r2SCAN gives ordered TiSb0.5P0.5 in P6_3/mmc, No. 194 a shear modulus of 77 GPa and a Young's modulus of 190 GPa.

r2SCAN gives FeNi3 intermetallic in I4/mmm, No. 139 a volume of 10.8 Å³/atom. In the lab, FeNi3 (Pm-3m) shows a volume of 11.14 Å³/atom (diffraction).

r2SCANh predicts that TaNSe in P2_13, No. 198 has a computed band gap of 2.08 eV.

r2SCAN predicts that Na3Tc2PdAs3 (sodium technetium palladium arsenide) in Cmme, No. 67 has a formation energy of -0.46 eV/atom.

HSEsol gives NaAgGeS3 in Cc, No. 9 a formation energy of -0.61 eV/atom.

PBE predicts that RbAgThTe3 in Cmcm has a volume of 37.0 Å³/atom.

PBE predicts that Fe2O2(CO3) in Cmm2, No. 35 has a volume of 18.9 Å³/atom.

r2SCAN gives ZrMn3FePt5 intermetallic in Pm, No. 6 a formation energy of -0.72 eV/atom.

HSE06 predicts that ZrAuGa in F-43m has a volume of 20.4 Å³/atom.

HSE06 gives KSrTiOsO6 in Fddd a computed band gap of 1.79 eV.

r2SCAN+rVV10 gives SrCuSi2O6 in P-1, No. 2 a largest atomic moment of 0.69 μB, a magnetisation of 0.00 T and a lead of parallel spins over the best other order of -4 meV per magnetic atom.

HSEsol gives KAg2NbS4 (potassium silver niobium sulfide) in Ama2, No. 40 a volume of 27.5 Å³/atom.

r2SCAN gives Hf9Pd10 intermetallic in P4/mmm, No. 123 a volume of 18.8 Å³/atom.

HSE06 gives beryllium aluminum oxide in P-3m1, No. 164 a computed least direct gap of 8.41 eV, a density of 3.69 g/cm³ and an energy above competing phases of 59 meV/atom. As measured, BeAl2O4 (Pnma) has a density of 3.76 g/cm³. As measured, BeAl2O4 (chrysoberyl, Pnma) has a band gap of 9.0 eV (single crystal).

r2SCAN+U predicts that Mn2CrVO8 (manganese chromium vanadium oxide) in Immm, No. 71 has a volume of 9.5 Å³/atom.

r2SCAN+rVV10 gives Mn2CrTi2N5 (manganese chromium titanium nitride) in Cm, No. 8 a volume of 10.2 Å³/atom.

r2SCAN gives MnPt3O6 in Cmmm a formation energy of -0.94 eV/atom.

r2SCAN predicts that NbWMo in Fmm2 has a magnetic moment of 0.00 μB/atom.

PET-OMat, by classical dynamics at 300 K gives CsRbCr2Cl6 (cesium rubidium chromium chloride) in P2_1, No. 4 (temperature: 800) a linear thermal expansion at 300 K in dynamics under a universal potential of 82.0 10⁻⁶/K.

r2SCAN+rVV10 predicts that Ba2CuO4 (barium copper oxide) in I4/mmm, No. 139 has a density of 6.52 g/cm³, an energy above competing phases of 50 meV/atom, a cohesive energy of 4.84 eV/atom and a states at Fermi level of 0.35 per eV per atom.

r2SCAN gives Na2Pb3 intermetallic in P4_132, No. 213 (no spin) a density of 7.73 g/cm³, a cohesive energy of 2.29 eV/atom and a states at Fermi level of 0.331 per eV per atom.

r2SCAN+rVV10 predicts that Ag2SiP2 in I-42d has a magnetic moment of 0.00 μB/atom.

HSE06 predicts that KLi2NbO4 (potassium lithium niobium oxide) in I-42m, No. 121 has a computed least direct gap of 6.96 eV.

HSE06 predicts that strontium hydride bromide in P4/nmm, No. 129 has a computed band gap of 4.79 eV.